First-principles data

Calculations on alpha-TiPt (+3% uniaxial strain along [001]) with LAK yield a density of electronic states g(E) within roughly 0.2 eV on either side of the Fermi level of 0.862 states/eV per atom, a Fermi velocity averaged over the Fermi surface of 3.516 10⁵ m/s, a strain energy per atom of 10.88 meV per atom and a σ (uniaxial, tension positive) of 6.883 GPa.
Calculations on NaMgAs (P4/nmm, #129) with PBEsol on HSE06 bands with spin–orbit coupling yield an isotropically averaged electron mobility μe at room temperature of 359.8 cm2/V·s, a basal-plane electron mobility at room temperature of 388.0 cm2/V·s, a c-axis electron mobility at room temperature of 303.3 cm2/V·s, an isotropically averaged hole mobility (T = 300 K) of 25.29 cm2/V·s, a μh,ab (300 K) of 32.44 cm2/V·s and a hole mobility parallel to c at room temperature of 10.97 cm2/V·s.
With LDA+U, we obtain for ilmenite-type ZnGeO3 (+2.4% biaxial strain in the (0001) plane, other dimensions held) a calculated minimum direct band gap of 2.300 eV.
With DFT (r2SCAN), we obtain for Ag2Au (I4/mmm) a lowest zone-center optical phonon frequency (negative if imaginary) of 77.27 cm-1.
With DFT (r2SCAN), we obtain for AgCdPO4 (I-4, #82) (remark: without LO-TO splitting) a highest phonon wavenumber at q = 0 (without LO–TO splitting) of 1007 cm-1.
With DFT (r2SCAN), we obtain for antiperovskite Mn4N (Pm-3m, #221) a V/N of 12.6 Å³ per atom. Experimentally, it has a volume of 11.57 Å³/atom (diffraction).
With rVV10, we obtain for SnPS3 (R-3) (-3% uniaxial strain along [11-20], other dimensions held) (remark: without LO-TO splitting) a highest phonon wavenumber at q = 0 (without LO–TO splitting) of 529 cm-1.
With hybrid DFT (HSE06), we obtain for MgHgZn2S4 (R3m, #160) (+2.4% biaxial strain in the (0001) plane) a lowest zone-center optical phonon frequency (negative if imaginary) of 34.93 cm-1.
Calculations on Cs2HfF6 (P-3m1, #164) (on the lattice of Fr2HfF6) with r2SCAN-L yield a calculated minimum direct band gap of 7.619 eV.
Calculations on KLi2As (R-3m, #166) with hybrid DFT (HSE06) yield a calculated VBM–CBM gap of 1.10 eV.
With PBEsol+D3, we obtain for KGeSb (P6_3mc, #186) a harmonic average of the effective mass of holes over crystal directions of 0.238 m_0.
Calculations on GaAsO4 (Cmmm, #65) with DFT (PBEsol) yield a V/N of 9.6 Å³ per atom. As measured, GaAsO4 (P3121) has a volume of 13.61 Å³/atom (173 K, diffraction).
With DFT (r2SCAN), we obtain for In2PBi (P3m1) (remark: without LO-TO splitting) a highest phonon wavenumber at q = 0 (without LO–TO splitting) of 309 cm-1.
With PET-MAD-S 1.6 (machine-learned potential), we obtain for GaVO4 (Cmcm, #63) a V/N of 11.5 Å³ per atom.
Calculations on RuSe2 (P4_2/mnm, #136) with revTPSS yield a V/N of 20.1 Å³ per atom. Experiment gives RuSe2 (Pa-3) a volume of 17.41 Å³/atom (diffraction).
Calculations on chalcopyrite MgSiAs2 (I-42d) (+5.4% shear strain between [001] and [100]) with DFT (r2SCAN) yield a strain energy per atom of 10.13 meV per atom and a shear stress τ of 2.575 GPa.
With DFT (LDA), we obtain for CsMgCuSe2 (Cmme, #67) an electron effective mass of 0.34 m_0.
Calculations on V2MoRh (P4/mmm) with HSE12s yield a density of electronic states g(E) within roughly 0.2 eV on either side of the Fermi level of 0.687 states/eV per atom and a Fermi velocity averaged over the Fermi surface of 3.791 10⁵ m/s.
With DFT (PBEsol), we obtain for LiScC (F-43m, #216) (+1% uniaxial strain along [111]) (remark: doubtful) a mean electronic dielectric constant ε∞ of 11.51 and a direction-averaged n(0) of 3.393.
With PBEsol+SOC, we obtain for LiCeS2 (R-3m) a density of electronic states g(E) within roughly 0.4 eV on either side of the Fermi level of 1.593 states/eV per atom, a highest spin moment of any atom of 0.840 μB and a maximum absolute m_orb over all atomic sites of 0.665 μB.
With DFT (PBEsol), we obtain for NaYO2 (P63/mmc) (+2% uniaxial strain along [11-20], other dimensions held) a strain energy per atom of 3.755 meV per atom and a σ (uniaxial, tension positive) of 4.259 GPa.
With DFT (PBEsol), we obtain for Si5C (Imm2, #44) (at 3 GPa) a density of electronic states g(E) within roughly 0.2 eV on either side of the Fermi level of 0.090 states/eV per atom, an intraband plasma frequency ωp (isotropic average) of 1.881 eV and a (ρλ)_avg over directions of 70.48 10⁻¹⁶ Ω m².
With HSEsol, we obtain for Cs2RbMg3H9 (R-3m, #166) a calculated minimum direct band gap of 4.474 eV.
With DFT (r2SCAN), we obtain for LiHfIrSn (F-43m) a unit-cell edge length a of 6.417 Å, a density ρ of 12.48 g/cc and a mean NN distance of 2.779 Å.